Computed values

compound; space group; case; functional; volume per atom [Å³ per atom]; experiment
MoNiSi; Pnma; -; r2SCAN meta-GGA; 12.6; -
UMnB4; Cmmm; -; r2SCAN meta-GGA; 9.7; -
Ca3La3Sb4; P4/nmm; -; r2SCAN meta-GGA; 33.2; -
Sr3Cr2W2O12; Pn-3m; -; r2SCAN+U; 12.3; -
BaNi3Ge3; Pm-3n; -; r2SCAN meta-GGA; 19.8; -
K3SbS4; Cmc21; -; DFT (PBE); 30.8; volume = 29.12 Å³/atom (diffraction)
Co2Be9Si; P-4m2; -; r2SCAN meta-GGA; 8.1; -
Si; P2/m; -; DFT (PBEsol); 22.3; Si (Fd-3m): volume = 20.02 Å³/atom (diffraction)
Ta3VC3; R3m; -; r2SCAN meta-GGA; 11.7; -
BaHgO2; P-6m2; -; r2SCAN meta-GGA; 23.4; BaHgO2 (P6322): volume = 20.59 Å³/atom (diffraction)
SmMgCu; P-62m; -; r2SCAN meta-GGA; 22.1; -
Li2V5O7; P-1; -; r2SCAN meta-GGA; 9.1; -
Fe3Ge4As3; Im-3m; -; r2SCAN meta-GGA; 14.5; -
Sr2LaBi2F13; Cm; spin-unpolarized; DFT (PBE); 15.5; -
VFeH; P4/nmm; -; r2SCAN meta-GGA; 9.3; -
Ac6CoIn2; Immm; -; r2SCAN meta-GGA; 37.5; -
2H-TaS2; -; -; r2SCAN+rVV10; 19.5; volume = 19.18 Å³/atom (diffraction)
EuBe3O4; P-62c; -; DFT (PBE); 10.3; -
KSrCl3; Pnma; -; r2SCAN+rVV10; 30.9; -
C2H2NI; Cm; -; r2SCAN+D4; 16.3; -
BeMoN2; Pnnm; -; r2SCAN meta-GGA; 8.8; -
Lu2O2S; P63/mmc; -; r2SCAN meta-GGA; 15.4; -
ZnAl2GeP4; P-42m; -; r2SCANh; 20.2; -
Ce2Ru5Ge4; Fmmm; -; r2SCAN meta-GGA; 18.3; -